DFT results

* monoclinic SiO(SO₃) [P2₁/c], (010) facet: r²SCAN+rVV10 E_vac − E_VBM 7.2 eV
* AlSnNbO6 [P42nm]: r2SCAN heat of formation -2.6 eV/atom
* orthorhombic YSb₃S₆ [Pmn2₁]: MPB, on r²SCAN with the gap of HSE06 minimum center-to-center spacing of two waveguides at a wavelength of 1310 nm 983 nm
* monoclinic intermetallic Ca₆RuBi₂(100) surface [P2₁/c]: r2SCAN vacuum work function 2.5 eV
* triclinic GeSiB₂As₄O₁₃ [P1], gap: HSE06, wavelength: 589, thickness: 500: r²SCAN with independent particles and HSE06's gap, at long wavelengths independent-particle refractive index in the long-wavelength limit 1.58, static birefringence Δn (IPA) 0.094
* tetragonal Nb₄WBe₂Si (niobium tungsten beryllium silicide) [I4/mcm]: r2SCAN G 122 GPa, modulus of elasticity 304 GPa
* tetragonal AgHgZnInS₄ [I-4]: r2SCAN G 19 GPa, modulus of elasticity 51 GPa
* trigonal intermetallic IrSn₄ [P3₁21]: r2SCAN heat of formation -0.2 eV/atom
* rhombohedral Ni₄InO₈ (nickel indium oxide) [R-3m]: r2SCAN crystallographic density Dx 5.48 g/cm³, cohesive energy Ec 4.49 eV/atom, density of states at the Fermi level 0.12 per eV per atom
* cubic Tl₂Mg₈Te₉ (thallium magnesium telluride) [Pm-3m]: r²SCAN+rVV10 crystallographic density Dx 4.67 g/cm³, formation energy ΔEcp relative to the most competing phases 74 meV per atom, cohesive energy Ec 3.04 eV/atom
* rhombohedral In₂SeS₂(0001) surface [R-3m]: r²SCAN+rVV10 E_vac − E_VBM 6.9 eV
* orthorhombic SOF₂ [Pmn2₁], element: S, hole: whole: r2SCAN energy of the first peak relative to the first inflection point 0.6 eV
* cubic Gd₂Si₂O₇ [Fd-3m]: HSE06, on the structure from r²SCAN electronic dielectric constant 3.82
* orthorhombic Hf₂O (hafnium oxide) [Pnnm]: r2SCAN V/N 15 A^3/atom
* KBiO2 [C2/c]: r2SCAN V/N 19 A^3/atom [measured: volume = 18.92 Å³/atom (diffraction)]
* CsRb2InAs2 [Ibam]: HSE06 calculated smallest valence-to-conduction band separation at the same k-point 1.03 eV
* monoclinic HfTa₉Nb₂C₆ (hafnium tantalum niobium carbide) [Cm]: r2SCAN magnetic moment per atom 0.0 Bohr magnetons per atom
* tetragonal LiCu₂TaS₄ (lithium copper tantalum sulfide) [P-42m]: r2SCAN incompressibility 26 GPa
* orthorhombic ZnCoRhO₄ (zinc cobalt rhodium oxide) [Imma], (100) facet, treated as non-magnetic: r2SCAN specific surface energy 2.4 J m⁻²
* hexagonal InGa₃Se₄ (indium gallium selenide) [P6₃mc]: at 0 K, r²SCAN+rVV10 largest clamped electro-optic coefficient 0.76 pm/V, maximum clamped electro-optic figure of merit n³r 11.3 pm/V, maximum clamped electro-optic figure of merit n³r/ε (ε along the field) 1.75 pm/V
* tetragonal K₂TlCo₈Te₈ (potassium thallium cobalt telluride) [P4/mmm]: r2SCAN site magnetic moment (max.) 2.02 μ_B, net magnetization 0.00 T, spin polarization ratio at the Fermi energy (absolute value) 0.00 %, lowest energy among non-FM spin configurations, referenced to FM -26 meV per magnetic atom
* orthorhombic MgCdSb₄ (magnesium cadmium antimonide) [F222], temperature: 300: derived from AMSET without the carriers' screening of phonons (r²SCAN's bands fitted to HSE06's, with spin-orbit coupling), and from the phonons' Boltzmann equation (r²SCAN+rVV10) figure of merit zT at 300 K and optimal hole doping, with κl from first principles 0.37
* tetragonal Cu₂GaBS₄ [I-4]: r2SCAN largest principal value of the r2SCAN BTE lattice thermal conductivity tensor at 300 K 7.14 W m-1 K-1
* cubic NiZnAs (nickel zinc arsenide) [F-43m]: r2SCAN heat of formation -0.3 eV/atom
* tetragonal intermetallic Zr₃Nb₄Zn₂ [I4/mmm]: r2SCAN V/N 19 A^3/atom
* Mg2OsTcO6 [R3]: r2SCAN heat of formation -1.9 eV/atom
* tetragonal Si₁₃Se₂ [P-4m2], carriers: holes, per-atom: 0.1: r2SCAN r2SCAN Tc for p-type doping of 0.1 holes per atom 0.0 K, r2SCAN-based critical temperature for superconductivity in anisotropic theory under p-type doping of 0.1 holes per atom 0.0 K, r2SCAN electron-phonon coupling constant λ at a doping of 0.1 holes per atom 0.29, logarithmic average phonon frequency ω_log at 0.1 holes per atom in r2SCAN 18.5 meV
* cubic InAl₂S₄ (indium aluminum sulfide) [Fd-3m]: r2SCAN width of the transparency window above the lowest plasmon 0.65 eV, bandwidth of hyperbolic dispersion 0.00 eV, chroma √(a*² + b*²) 10, L* value 43, a* value -4, b* component in CIE L*a*b* color space -9
* cubic intermetallic Fe₇Ga [Im-3m]: r2SCAN heat of formation -0.1 eV/atom
* monoclinic Li₂SnS₃ (lithium tin sulfide) [C2/m]: r²SCAN+rVV10 incompressibility 48 GPa
* rhombohedral AcHO [R-3m], temperature: 300: r2SCAN largest principal value of the r2SCAN BTE lattice thermal conductivity tensor at 300 K 20.90 W m-1 K-1, directionally averaged lattice thermal conductivity κl at 300 K for a monoisotopic composition (Peierls–Boltzmann equation, r2SCAN) 18.03 W m-1 K-1, 4-phonon to total scattering rate ratio for heat-carrying modes (phonon BTE, r2SCAN, 300 K) 4.0 %, thermal-conductivity-weighted median phonon mean free path at 300 K from r2SCAN BTE calculations 149.6 nm, r2SCAN-BTE κl ∥ a at 300 K 20.90 W m-1 K-1, b-axis lattice thermal conductivity at 300 K from the Boltzmann transport equation with r2SCAN 20.90 W m-1 K-1
* orthorhombic BeGaAsTe [Pna2₁]: r²SCAN+rVV10 G 44 GPa, modulus of elasticity 107 GPa